Calculated properties

formula; space group; system; functional; remark; result; observed
Mn2AlAu; P4/mmm, no. 123; on the lattice of Mn2AlZn; PBEsol; -; net moment 1.3 μB per atom; -
double perovskite Ba2CdWO6; Fm-3m, no. 225; -; PBEsol; -; "density 7.653 g/cm³; mean distance to the nearest neighbour 2.160 Å; lattice constant a 8.334 Å; mean distance from the Cd site to its 6 nearest neighbours 2.245 Å"; -
ZrTa2Al4; I4/mmm, no. 139; -; PBEsol; -; "reflectance at 589 nm 50.54 %; refractive index at 589 nm 3.387; refractive index at 193 nm 1.659; extinction coefficient at 193 nm 2.742"; -
SiF4; I-43m; -; HSE06+BSE; -; "binding energy of the lowest direct exciton 3.757 eV; energy of the lowest bright exciton 8.061 eV; refractive index at 589 nm with excitons 1.351"; -
NbCo3Si2; P4/mmm, no. 123; -; SevenNet-0 (machine-learned potential); -; energy of formation -0.5 eV per atom; -
NbMn8Ru3; P3m1, no. 156; -; SevenNet-0 (machine-learned potential); -; "elastic constant C44 33.19 GPa; Poisson's ratio (Hill average) 0.401; longitudinal speed of sound in a polycrystal 5.567 km/s; transverse speed of sound in a polycrystal 2.265 km/s; elastic Debye temperature 331.5 K"; -
Ag7Al3; C2/m, no. 12; -; PET-MAD-S 1.6 (machine-learned potential); -; volume 17 Å³ per atom; -
2H-YCuO2; -; -2.4% biaxial strain in the (10-10) plane; r2SCAN; -; "lattice constant c 11.10 Å; density 5.132 g/cm³; mean distance to the nearest neighbour 1.904 Å; shortest distance from Cu to its first shell of neighbours 1.789 Å; longest distance from Cu to its first shell of neighbours 1.789 Å; strain normal to the (10-10) plane 2.080 %"; unstrained YCuO2 (P63/mmc): a = 3.522, c = 11.42 Å (powder)
NaBaAgHfS4; P-42c, no. 112; -; HSE06; -; "lattice constant a 7.068 Å; lattice constant c 8.317 Å; density 4.595 g/cm³; mean distance to the nearest neighbour 2.570 Å"; -
Cd2SnZn2Te5; Cc, no. 9; -; HSE06; doubtful: the cells may differ in a second way, such as a distortion that only some of them made, so their differences needn't come from the stated change; calculated band gap 1.7 eV; -
ordered Cd0.4Hg0.2Zn0.4Se; R3m, no. 160; -; SevenNet-l3i5 (machine-learned potential); without LO-TO splitting; top optical phonon 203 cm⁻¹; -
W; Fd-3m, no. 227; +2.25% biaxial strain in the (001) plane, other dimensions held; GFN1-xTB (tight binding); -; "energy relative to the unstrained cell 29.70 meV/atom; mean in-plane stress, positive in tension 10.38 GPa"; -